Simulation summary

formula & space group & system & experimental value & method & remark & result \\
\hline
CuBiOTe & P4/nmm & (100) surface, 10.0 Å film & - & PET-OMAD-S (machine-learned potential) & - & specific surface energy 0.4 J m⁻² \\
WSSe & P3m1, no. 156 & As$_{\mathrm{Se}}$ (site 2 of 4), 25% As & WSSe (P3m1): optical gap = 1.89 eV (film, 1 layer, 4 K, reflectance contrast and photoluminescence) & DFT-LDA & - & calculated max. energy gap near E$_{F}$ 0.633 eV; calculated E$_{gap}$ (HOMO-LUMO) 0.000 eV \\
NiSi$_{2}$ & Fm$\bar{3}$m, no. 225 & Bi$_{\mathrm{Si}}$, 25% Bi & - & LAK & - & density of states within about 0.4 eV of the Fermi energy 0.410 states/eV per atom \\
L10 NiFe & P4/mmm & - & Fe0.5Ni0.5 (alloy, Fm-3m): saturation moment per atom = 1.56 μB (single crystal, 300 K, disordered, volume magnetization) & GGA-PBE & - & magnetic moment per atom 1.6 Bohr magnetons per atom \\
Pt$_{2}$TiZrSi$_{2}$ & Pmn2$_{1}$, no. 31 & - & - & GGA-PBEsol & - & volume 15 Å³/atom \\
indium aluminum gallium oxide In2AlGaO6 & R3, no. 146 & - & - & GGA-PBE & - & calculated E$_{gap}$ 1.9 eV \\
Ga$_{2}$AsSb(11$\bar{2}$0) & P3m1, no. 156 & 8.4 Å film & - & GGA-PBE & - & VBM depth below vacuum 4.9 eV \\
GaIn$_{3}$SbN$_{3}$ & Pm, no. 6 & - & - & GGA-PBEsol & - & avg. distance from N to its 4 NNs 2.105 Å; avg. distance from Sb to its 4 NNs 2.885 Å \\
Ta3Al2SiC5 & P1 & - & - & RPBE & - & density of states within about 0.4 eV of the Fermi energy 0.339 states/eV per atom \\
Al$_{2}$NiRu & P4/mmm, no. 123 & - & - & GGA-PBE & - & density of states within about 0.4 eV of the Fermi energy 0.367 states/eV per atom \\
Al$_{2}$CO & P$\bar{6}$m2, no. 187 & Sn$_{\mathrm{Al}}$ (next to 3 C and 2 O), 1 in 16 & - & GGA-PBEsol & - & unit-cell edge length a 3.519 Å; lattice parameter c 4.162 Å; average of the 5 shortest interatomic distances from the doping site 2.168 Å; ΔV$_{atom}$/V$_{atom}$ 5.927 % \\
Si$_{2}$N$_{2}$O & - & (010)-oriented slab, about 8 Å thick, with As for the outermost N & - & r²SCAN+D3(BJ) & - & VBM depth below vacuum 5.2 eV \\
delafossite CoPdO$_{2}$(11$\bar{2}$0) & - & 4.2 Å film & - & GGA-PBE & - & density of states within about 0.2 eV of the Fermi energy 0.840 states/eV per atom \\
GeSi$_{2}$N$_{4}$ & R3m, no. 160 & O$_{\mathrm{N}}$ (site 3 of 4), 1 in 16 & - & PBE+D3 & doubtful: it includes the strain energy of another functional's geometry & substitutional energy -0.4 eV \\
Y$_{2}$O$_{3}$(0001) & R$\bar{3}$c, no. 167 & 10.1 Å film & - & GGA-PBE & - & average nearest-neighbor distance 2.175 Å; slab thickness between the outermost nuclei 8.697 Å; closest atom–atom distance 2.069 Å \\
InAgYNa & - & (110)-oriented slab, about 8 Å thick, with Tl for the outermost In & - & GGA-PBE & - & average nearest-neighbor distance 3.114 Å; thickness between the outermost atoms 5.690 Å; shortest interatomic distance between a substituted site and the remainder of the film 3.230 Å \\
tetradymite-type Sb$_{2}$SeTe$_{2}$ & - & two-dimensional structure, 3 layers & - & HSE & - & VBM depth below vacuum 4.8 eV \\
CoB(001) & Pnma, no. 62 & 5.8 Å film & - & AM05 & - & WF 5.1 eV \\
Ag$_{2}$Sr & Imma, no. 74 & neutral v$_{\mathrm{Ag}}$, 24-atom cell, Ag-rich & - & MACE-MPA-0 (machine-learned potential) & - & formation energy 0.7 eV \\
CoPd3 & Pm-3m & (111) surface, 4.5 Å film & - & PET-OMat-S (machine-learned potential) & - & specific surface energy 1.4 J m⁻² \\
ThCr2Si2-type BaPd2As2 & I4/mmm & Sr substituting for Ba, 1 in 5 & - & GGA-PBE & - & density of states within about 0.4 eV of the Fermi energy 0.487 states/eV per atom \\
ReMo$_{2}$NbS$_{8}$ & Pm, no. 6 & - & - & PET-MAD-S 1.6+D3(BJ) (machine-learned potential) & - & shear modulus (VRH average) 36.46 GPa; polycrystalline Young's modulus (Hill) 89.33 GPa; polycrystalline Poisson's ratio ν (Hill average) 0.225 \\
LiNbO3 & C2/c & (001) surface, 19.6 Å film & - & HSEsol & - & VBM depth below vacuum 7.2 eV \\
Al$_{4}$P$_{2}$AsSb(11$\bar{2}$0) & R3m, no. 160 & 10.1 Å film & - & r²SCAN & - & specific surface energy 0.8 J m⁻² \\